| Compound | Symmetry | System | Method | V/N [A^3/atom] | observed |
|---|---|---|---|---|---|
| trigonal Zr2Nb3Fe7 | P-3m1 | - | DFT (PBEsol) | 14 | - |
| tetragonal BaZnO | P4/nmm | no spin | r2SCAN meta-GGA | 19 | - |
| tetragonal FeNi3 | I4/mmm | - | r2SCAN meta-GGA | 11 | FeNi3 (Pm-3m): volume 11.14 Å³/atom (diffraction) |
| monoclinic ScSb3Te6 | P21/m | - | r²SCAN+rVV10 | 32 | - |